Hg2Cd2Te3S (#1); HSE06; formation energy -0.42 eV per atom
Ir4Co4RhNb3 (#10); r2SCAN (remark: doubtful: the cells may be in different spin or electronic states, so their differences needn't come from the stated change); formation energy -0.36 eV per atom
AlAu7 (#2); PET-MAD-S 1.6 (machine-learned potential) (remark: doubtful); formation energy -0.09 eV per atom
InCu6Ni (#187); PET-OMat-S (machine-learned potential); formation energy 0.05 eV per atom
LuMn2Sn2 (I4/mmm); SCAN+rVV10 (remark: not the ground state; doubtful: it includes the strain energy of another functional's geometry); formation energy -0.22 eV per atom
Cu2LuMg (#38); r2SCAN-L (remark: doubtful: it includes the strain energy of another functional's geometry); formation energy -0.16 eV per atom
CsTlSnF6 (P312); PBEsol; formation energy -2.49 eV per atom
AlGeTaO6 (#102); TM (remark: doubtful: it includes the strain energy of another functional's geometry); formation energy -2.57 eV per atom
PbGeBr4 (C2/m); HSE06 (remark: doubtful: it includes the strain energy of another functional's geometry); formation energy -0.81 eV per atom
Pb3ZnSe4 (R-3m); r2SCAN; formation energy -0.60 eV per atom
Au2SiTe3 (#8); PBEsol; formation energy 0.07 eV per atom
ZnHg2Mg2S5 (#160); r2SCAN; formation energy -0.91 eV per atom
Nb4VB6 (Cmmm); RPA@PBEsol (remark: doubtful: it includes the strain energy of another functional's geometry); formation energy -0.79 eV per atom
HfSnSe2Te2 (Cm); LDA (remark: doubtful: it includes the strain energy of another functional's geometry); formation energy -0.61 eV per atom
SrBaGeS4 (#11); HSE06; formation energy -1.59 eV per atom
Cr3PtN (P-4m2); mBEEF (remark: doubtful: it includes the strain energy of another functional's geometry); formation energy -0.42 eV per atom
Cu4Ti3 (#139); LDA; formation energy -0.14 eV per atom; vs observed: formation enthalpy = -68 kJ/mol (calorimetry)
Pd9MnV2 (#123); HSE06; formation energy -0.49 eV per atom
Pt2SnSe6 (#12); HSE06+D3(BJ) (remark: doubtful: it includes the strain energy of another functional's geometry); formation energy -0.45 eV per atom
GaIn5As3Sb3 (#25); LAK (remark: doubtful: it includes the strain energy of another functional's geometry); formation energy -0.34 eV per atom
OsCr2 (#227); PET-OMat-S (machine-learned potential); formation energy 0.00 eV per atom
NbTiSi2As2 (#99); RPA@r2SCAN; formation energy -0.62 eV per atom
InSbSe4 (#1); MACE-MPA-0 (machine-learned potential) (remark: doubtful: it includes the strain energy of another functional's geometry); formation energy -0.24 eV per atom
B7As3Sb4 (R3); PBEsol; formation energy 0.23 eV per atom
PdPt2NiGe2 (P3m1); PBEsol; formation energy -0.40 eV per atom
C12H16CdN2S8 (#12); r2SCAN+D3(BJ)-ATM; formation energy -0.06 eV per atom
SnFeSi2 (#63); RPA@r2SCAN; formation energy 0.09 eV per atom
Zn2TaTi3C2 (#156); PBEsol; formation energy -0.56 eV per atom
ZnNiCo2Sc4 (#166); SevenNet-l3i5 (machine-learned potential); formation energy -0.40 eV per atom
C10H6Cl2AuI4N2 (#2); LDA (remark: doubtful: it includes the strain energy of another functional's geometry); formation energy -0.03 eV per atom
Pb4CdTe5 (#139); vdW-DF3-opt1 (remark: doubtful: it includes the strain energy of another functional's geometry); formation energy -0.35 eV per atom
ZrHfSiO6 (#107); PBEsol; formation energy -2.84 eV per atom